{"compound": "Li4SiCPN3", "space_group": "Amm2, orthorhombic", "method": "PET-OMat-S (machine-learned potential)", "average volume per atom [Å^3/atom]": 16.7}
{"compound": "NaAgCl2", "space_group": "P4/mmm, tetragonal", "method": "PBEsol", "average volume per atom [Å^3/atom]": 20.9}
{"compound": "NbPt2", "space_group": "Immm, orthorhombic", "method": "PBE", "average volume per atom [Å^3/atom]": 16.1, "observed": "volume 15.60 Å³/atom (diffraction)"}
{"compound": "Zr3S4Se2", "space_group": "C2/m, monoclinic", "method": "PBE+D3(BJ)", "average volume per atom [Å^3/atom]": 22.7}